Co3Pd4Ni in Pmm2, +0.5% uniaxial strain along [010]
functional: DFT (PBEsol)
mean atomic volume: 12.7 Å3/atom

monoclinic C₁₄H₂₄Pb₂ in C2/m
functional: r2SCAN+D3(BJ)
heat of formation: 0.03 eV per atom

tetragonal Sr₂NiWO₆ (strontium nickel tungstate) in I4/m, uniaxial [001] strain of -1%
functional: r2SCAN meta-GGA
maximum atom-resolved spin moment: 1.686 μB
measured: Sr2NiWO6 (I4/m): ordered moment = 1.9 μB (for Ni, give or take 0.2, at 1.5 K, by neutron diffraction, on a powder)

orthorhombic O₆Pb₂SnZr in Pmm2, -1% (001) biaxial strain
functional: DFT (PBEsol)
mean atomic volume: 13.9 Å3/atom